We ran revPBE on sellaite (magnesium fluoride) and found that its bulk modulus K is 82 GPa. When it is measured, the bulk modulus is 101.9 GPa (adiabatic).
We ran revPBE+D3 on LuPd3 [Pm-3m] and found that its cell volume per atom is 16 Å^3/atom. Measurements on it find a volume of 16.43 Å³/atom (diffraction).
When farringtonite trimagnesium phosphate is calculated with revTPSS, the unit-cell parameter a is 5.108 Å, the b is 8.277 Å, the lattice parameter c is 8.901 Å and the β angle is 120.88 °. When it is measured, a = 5.079 Å (298 K, powder XRD, on the paper's own axes).
When SnGeS3 [P21/c] (on the r2SCAN+rVV10 structure) is calculated with DFT-HSE06, the computed electronic band gap is 2.2 eV. In experiments on it, the band gap is 2.23 eV.
When orthorhombic chromium(III) oxychloride [Pmmn, #59] is calculated with rev-vdW-DF2, the cell volume per atom is 16 Å^3/atom.
We ran PBE+D3 on D-type erbium sesquisulfide and found that its unit-cell parameter a is 10.023 Å, its b is 3.939 Å, its lattice parameter c is 17.337 Å and its β angle is 98.67 °.
We ran RPBE on hexagonal Yb₂Ni₁₂P₇ [P6̄, #174] and found that its compressional wave velocity vp is 5.40 km/s, its shear wave velocity is 2.75 km/s and its Debye characteristic temperature is 392 K.
When orthorhombic cobalt monoboride [Pnma, #62] is calculated with vdW-DF2, the unit-cell parameter a is 5.352 Å, the b is 3.080 Å and the lattice parameter c is 3.959 Å. In experiments on it, a = 5.247, b = 3.045, c = 3.954 Å (Guinier powder XRD, on the paper's own axes).
When Pb5Ge3O11 [P3] is calculated with PBE+D3, the cell volume per atom is 18 Å^3/atom. In the lab, Pb5Ge3O11 (P3) shows a volume of 16.95 Å³/atom (298 K, diffraction).
We ran DFT-HSE06 on cubic ZnSc₂S₄ [Fd3̄m, #227] and found that its computed electronic band gap is 1.6 eV. In the lab, ZnSc2S4 (Fd-3m) shows an optical gap of 2.1 eV (spinel, optical absorption).
When monoclinic Ga₄SnS₇ [Pc, #7] is calculated with vdW-DF3-opt2, the computed min. direct gap is 2.43 eV. Experimentally, it has a band gap of 3.1 eV.
When hexagonal rhenium diboride [P6₃/mmc, #194] is calculated with PET-OMATPES (a learned potential that was trained on r²SCAN), at its own relaxed structure and not DFT's, the E_f is -0.5 eV/atom.
We ran DFT-r2SCAN on Heusler Fe₂MnSi and found that its energy of cohesion is 4.49 eV/atom.
We ran r²SCAN+D4 on monoclinic NaCrSi₂O₆ [C2/c, #15] and found that its cell volume per atom is 10 Å^3/atom. In experiments on NaCrSi2O6 (C2/c), the volume is 10.50 Å³/atom (297 K, diffraction).
When cubic magnesia [Fm3̄m, #225] is calculated with RPBE, the cell volume per atom is 10 Å^3/atom. Experiment gives it a volume of 9.35 Å³/atom (300 K, diffraction).
When beta-strontium cyanamide (with r2SCAN cell and atomic positions) is calculated with HISS, the computed min. direct gap is 5.91 eV.
We ran an optimally tuned hybrid with spin-orbit coupling on triclinic Rb₂In₂(Te₄O₁₀)(TeO₃)₂ [P1̄, #2] (with r2SCAN cell and atomic positions) and found that its computed min. direct gap is 5.25 eV.
We ran DFT-PBEsol on NaCl-type strontia and found that its highest zone-centre mode frequency (LO/TO splitting included) is 459 1/cm and its longitudinal optical phonon frequency at the Γ point is 459 1/cm. As measured, it has a zone-centre LO phonon of 472 cm⁻¹.
We ran DFT-PBEsol on cubic gadolinium arsenide [Fm3̄m, #225] and found that its computed electronic band gap is 0.0 eV.
When InNbO4 [P2/c] is calculated with r²SCAN0, the computed electronic band gap is 6.1 eV.
We ran PBE+D3 on FePS3 [C2/m] (remark: D3 may have made this false) and found that its highest zone-centre mode frequency (LO/TO splitting included) is 566 1/cm.
When cubic Cs₂TlAgBr₆ [Fm3̄m, #225] is calculated with BEEF-vdW, the unit-cell parameter a is 11.468 Å. Experiment gives it a = 11.08 Å.
We ran DFT-r2SCAN on delafossite CuAlO2 [R-3m] and found that its computed electronic band gap is 2.2 eV.
We ran DFT-HSE06 on monoclinic Bi₃O₄Cl [C2/c, #15] and found that its computed min. direct gap is 3.72 eV.